First-principles data

Task: estimate the PBE result for Ga2CS (R3m, #160) (-1% uniaxial strain along [0001]).
Answer: average transverse strain 0.117 %

Task: estimate the HSE06@PBE result for GeSi2N4 (R3m, #160) (at 2.5 GPa).
Answer: calculated smallest valence-to-conduction band gap at the same k-point 4.087 eV

Q: What does revPBE give for a sheet of NbOS?
A: The density of states N(E) averaged over approximately EF ± 0.2 eV is 1.224 states/eV per atom.

Q: What does SCAN give for GeSiO4 (F-43m, #216) (on the lattice of SnSiO4) (remark: doubtful)?
A: The reciprocal of the direction-averaged inverse hole effective mass is 1.835 m0.

Task: estimate the PBE result for Rb3TaSe4 (I-42m, #121).
Answer: atomic volume 46.9 Å³/atom

Task: estimate the revTPSS result for VMoN2 (P4/mmm) (remark: doubtful).
Answer: mean Fermi velocity ⟨vF⟩ 3.838 10⁵ m/s

Q: What does PET-OMAD-S (machine-learned potential) give for beryllium sulfate (I-4, #82) (at 8 GPa)?
A: The atomic volume is 9.8 Å³/atom.
Measurements on BeSO4 (I-4) at ambient pressure find a volume of 11.59 Å³/atom (diffraction).

Q: What does revTPSS give for iron oxychloride (P2/c, #13) (+1% uniaxial strain along [100])?
A: The largest atomic spin magnetic moment is 1.266 μB.

Q: What does MACE-MPA-0 (machine-learned potential) give for MgAgSb (F-43m) (+1.2% biaxial strain in the (001) plane) (remark: without LO-TO splitting)?
A: The highest Γ-point phonon frequency is 154 cm⁻¹.

Q: What does HSE03 give for HfSeTe (P6_3mc, #186)?
A: The calculated smallest valence-to-conduction band gap at the same k-point is 1.038 eV.

Task: estimate the PBE result for CsCl-type ruthenium monosilicide (Pm-3m, #221).
Answer: bulk modulus B0 253 GPa

Task: estimate the PET-OMat-S (machine-learned potential) result for Sr3ZrHfTiO9 (Amm2, #38) (at 3 GPa).
Answer: atomic volume 13.4 Å³/atom